Cu6Sn5 (C2/c)
functional: BEEF-vdW
bulk modulus: 70 GPa
measured: bulk modulus 84.4 GPa (ultrasonic pulse-echo)

C15 CaAl2
functional: r²SCAN0
bulk modulus: 61 GPa
measured: bulk modulus 47 GPa

GaSb
functional: revPBE+D3
bulk modulus: 53 GPa
measured: bulk modulus 55 GPa (crystalline)

KNb3O8 (Cmcm), at the r2SCAN geometry
functional: r²SCAN0
calculated least direct gap: 5.35 eV

monoclinic NiP2
functional: MS2
energy of formation: -0.34 eV/atom
measured: formation enthalpy -40 kcal/mol (298 K)

PbVO2(SeO3)F (Pbca)
functional: r²SCANh
calculated band gap: 3.86 eV
measured: PbVO2(SeO3)F (orthorhombic): band gap 2.69 eV

pyrite FeS2 (Pa-3)
functional: r²SCAN
calculated least direct gap: 0.99 eV

spinel FeCr2S4
functional: MS2
remark: in its own antiferromagnetic order
net moment: 0.00 μB/atom
measured: saturation moment per atom 0.214 μB (spinel)

clathrate-I Ba4Cu3Ge20
functional: AM05
lattice constant a: 10.612 Å
measured: a = 10.676 Å (diffraction)

demicheleite-(Cl) (BiSCl) (Pnma)
functional: r²SCAN+rVV10, corrected for spin-orbit coupling
calculated band gap: 1.49 eV
measured: band gap 1.89 eV (experimental value quoted from Springer Materials)

orthorhombic BaCO3 (Pnma)
functional: r²SCAN
volume: 15.3 Å³/atom
measured: volume 15.19 Å³/atom (diffraction)

413 MAX phase AlTi4N3
functional: r²SCAN+rVV10
cohesive energy: 6.42 eV per atom

LiSn2As2 (R-3m)
functional: r²SCAN
cohesive energy: 3.06 eV per atom

CsCl-type ScPt
functional: GGA-PBE
energy of formation: -1.22 eV/atom
measured: formation enthalpy -209.6 kJ/mol, or -1.086 eV/atom

LaRu4Sb12 (Im-3)
functional: optB88-vdW
volume: 24.5 Å³/atom

wolframite-type MnMoO4 (P2/c)
functional: r²SCAN+D3
remark: D3 may have made this false
volume: 11.1 Å³/atom
measured: MnMoO4 (C2/m): volume 14.23 Å³/atom (diffraction)

NaCl-type RbI
functional: revPBE+D3
bulk modulus: 10 GPa
measured: bulk modulus 10.6 GPa (rocksalt, 293 K)

calcite-type GaBO3 (R-3c)
functional: r²SCAN
cohesive energy: 5.85 eV per atom

rutile SnO2 (P42/mnm)
functional: HSE
energy of formation: -1.69 eV/atom
measured: formation enthalpy -138.8 kcal/mol, or -2.006 eV/atom (rutile)

La4FeSb2Se10 (Pbcm)
functional: PBE+U
volume: 25.9 Å³/atom
measured: volume 25.19 Å³/atom (293 K, diffraction)

Eu3In2P4 (Pnnm)
functional: rev-vdW-DF2
energy of formation: -0.91 eV/atom

scheelite-type PbWO4 (I41/a)
functional: PBE+U
lattice constant a: 5.547 Å
lattice constant c: 12.235 Å
measured: a = 5.465, c = 12.048 Å (290 K, diffraction)

γ-Sn3N4, at the r2SCAN geometry
functional: G0W0@r²SCAN
calculated least direct gap: 1.58 eV
measured: band gap 1.55 eV (γ, spinel)

Bi2Mo2O9 (P21/c)
functional: BLYP
lattice constant a: 12.242 Å
lattice constant b: 11.177 Å
lattice constant c: 17.422 Å
cell angle β: 134.53 degrees